Calculated properties

## orthorhombic Rb2PbO2F2 (Pbam)
r²SCAN results
E_form: -2.00 eV per atom

## monoclinic Tl5Tm2Bi3Te10 (C2/m)
r²SCAN+rVV10 results
E_form: -0.66 eV per atom

## CuMnO3F (Imma)
r²SCAN results
E_form: -1.49 eV per atom

## Mg2VH6 (P42/mnm)
r²SCAN results
E_form: -0.24 eV per atom

## orthorhombic NaSnCl3 (Imm2)
r²SCAN+rVV10 results
E_form: -1.53 eV per atom

## anti-Ruddlesden-Popper Ba4Sb2O (I4/mmm)
r²SCAN+rVV10 results
E_form: -1.81 eV per atom

## tetragonal Sr2GdInS4 (I4/mmm)
GGA-PBE results
E_form: -1.74 eV per atom

## orthorhombic LaAcMo2N6 (Pmc2_1)
r²SCAN+D4 results
E_form: -1.15 eV per atom

## orthorhombic MnCrSe2 (Pnnm)
r²SCAN results
E_form: -0.79 eV per atom

## trigonal Lu2O2Te (P-3m1)
r²SCAN results
E_form: -3.08 eV per atom

## Cu2Cr5Se8 (R-3m)
r²SCAN+rVV10 results
E_form: -0.69 eV per atom

## orthorhombic LiBaVS4 (I222)
GGA-PBE results
E_form: -1.34 eV per atom

## orthorhombic Ca5Ni2O8 (Immm)
r²SCAN+U results
E_form: -2.46 eV per atom

## tetragonal UGa2Al (P4/mmm)
r²SCAN results
E_form: -0.36 eV per atom

## monoclinic NaSO2 (P2/c)
r²SCAN+rVV10 results
E_form: -1.57 eV per atom
experiment: formation enthalpy = -1232 kJ/mol for Na2S2O4 (298.15 K, evaluated thermochemical data)

## monoclinic Li4Fe3WO8 (C2)
r²SCAN+U results
E_form: -1.97 eV per atom

## orthorhombic KRu4P4 (Cmmm), nonmagnetic calculation
r²SCAN+rVV10 results
E_form: -0.50 eV per atom

## hexagonal Ba3(BO3)P (P6_3/mmc)
r²SCAN+rVV10 results
E_form: -2.54 eV per atom

## Rb3Na2Lu5O10 (R-3m)
r²SCAN results
E_form: -2.99 eV per atom

## RbMnFeSe3 (C2221)
r²SCAN results
E_form: -0.93 eV per atom

## Be(BF4)F (P31c)
r²SCAN results
E_form: -3.20 eV per atom

## orthorhombic Cr2Ir3B4 (Cmmm)
r²SCAN results
E_form: -0.28 eV per atom

## trigonal Zn2Mo3O8 (P3m1)
r²SCAN results
E_form: -1.93 eV per atom

## tetragonal TiV2Ge2 (P4/mbm)
r²SCAN results
E_form: -0.42 eV per atom

## monoclinic LaCl2F (C2/c), nonmagnetic calculation
r²SCAN results
E_form: -3.35 eV per atom

## FeGe2 (I4/mcm)
r²SCAN results
E_form: 0.10 eV per atom

## orthorhombic Na2GdBiTe4 (Cccm)
r²SCAN+rVV10 results
E_form: -1.07 eV per atom

## trigonal CdIBr (P3m1)
GGA-PBE results
E_form: -0.73 eV per atom

## MgFeIrS4 (Imma)
r²SCAN results
E_form: -0.79 eV per atom

## monoclinic Cu2MgZrO4 (P2/m)
r²SCANh results
E_form: -2.31 eV per atom

## cubic MnCo (Pm-3m)
GGA-PBE results
E_form: 0.00 eV per atom

## monoclinic NaPbP2Se6 (P2_1), nonmagnetic calculation
r²SCAN results
E_form: -0.42 eV per atom